WTlOBr4 [No. 12] | hybrid DFT (HSE06) (remark: doubtful: it includes the strain energy of another functional's geometry) | formation energy: -0.96 eV atom⁻¹
VTa2Nb2 [No. 12] | optB88-vdW (remark: doubtful: it includes the strain energy of another functional's geometry) | formation energy: 0.05 eV atom⁻¹
V2AlC [No. 160] | DFT (PBEsol) | formation energy: -0.57 eV atom⁻¹ [expt.: V2AlC (P63/mmc): formation enthalpy -188 kJ/mol (give or take 0.037, at 298 K, from a reaction's equilibrium temperature)]
Pt2Zn2Sn [P-3m1] | DFT (PBEsol) | formation energy: -0.37 eV atom⁻¹
ZnCN2 [I-4m2] | DFT-LDA | formation energy: -0.21 eV atom⁻¹
ZnAlGaSe3Te [No. 1] | PET-OMAD-S (machine-learned potential) | formation energy: -0.61 eV atom⁻¹
Zn6MgS6Se [No. 160] | DFT (PBEsol) | formation energy: -0.88 eV atom⁻¹
CuAg [P-6m2] | MS2 | formation energy: 0.14 eV atom⁻¹
BeAg2I3Br [No. 8] | DFT (r2SCAN) | formation energy: -0.66 eV atom⁻¹
ZrO2 [C2/m] | AM05 | formation energy: -3.43 eV atom⁻¹ [expt.: ZrO2 (phase not stated): formation enthalpy -1100.6 kJ/mol, or -3.8023 eV/atom (298 K)]
InGa2S2 [No. 160] | SG4 | formation energy: -0.33 eV atom⁻¹
SnHfO3 [No. 160], starting from the R3c structure | MACE-MPA-0 (machine-learned potential) | formation energy: -2.70 eV atom⁻¹
A15 V3Au [No. 223] | PET-OMat-S (machine-learned potential) | formation energy: -0.06 eV atom⁻¹
Pb3ZnSTe2Se [No. 6] | hybrid DFT (HSE06) | formation energy: -0.48 eV atom⁻¹
AlSiS [No. 166] | r²SCAN+rVV10 | formation energy: -0.72 eV atom⁻¹
LaPb2 [No. 141] | GAM | formation energy: -0.04 eV atom⁻¹ [expt.: LaPb2 (phase not stated): formation enthalpy -180.8 kJ/mol (direct isoperibol calorimetry)]
ordered AlAs0.25P0.75 [No. 156] | DFT (PBEsol) | formation energy: -0.53 eV atom⁻¹
VCrIr3Fe3 [No. 187] | optB88-vdW (remark: doubtful: it includes the strain energy of another functional's geometry) | formation energy: -0.20 eV atom⁻¹
MgSc2Au [No. 123] | hybrid DFT (HSE06) | formation energy: -0.47 eV atom⁻¹
PtSi2 [No. 58] | RPA@r²SCAN | formation energy: -0.37 eV atom⁻¹
Al3BP3Sb [No. 25] | r²SCAN+D3(BJ) | formation energy: -0.29 eV atom⁻¹
InGaAlP3 [No. 156] | MACE-MPA-0 (machine-learned potential) | formation energy: -0.40 eV atom⁻¹
Nb4B2SnTe [No. 187] | DFT-LDA | formation energy: -0.50 eV atom⁻¹
VW2NbSi8 [No. 123] | DFT (r2SCAN) | formation energy: -0.36 eV atom⁻¹
Ag2PdF3Br [No. 38] | DFT (r2SCAN) | formation energy: -1.03 eV atom⁻¹
K2CrOCl5 [No. 8] | DFT (r2SCAN) | formation energy: -1.65 eV atom⁻¹
Ti5Cu3 [No. 123] | MACE-MPA-0 (machine-learned potential) | formation energy: -0.10 eV atom⁻¹
Ru2PtAg [No. 47] | DFT (PBEsol) | formation energy: 0.38 eV atom⁻¹
Zr2Nb2VN5 [No. 156] | hybrid DFT (HSE06) (remark: doubtful: it includes the strain energy of another functional's geometry) | formation energy: -1.24 eV atom⁻¹
CdAl2S4 [No. 111] | hybrid DFT (HSE06) | formation energy: -1.10 eV atom⁻¹
Na2CoSnI6 [No. 146] | DFT (r2SCAN) (remark: doubtful) | formation energy: -0.92 eV atom⁻¹
AuTi2As3 [No. 115] | OFR2 | formation energy: -0.56 eV atom⁻¹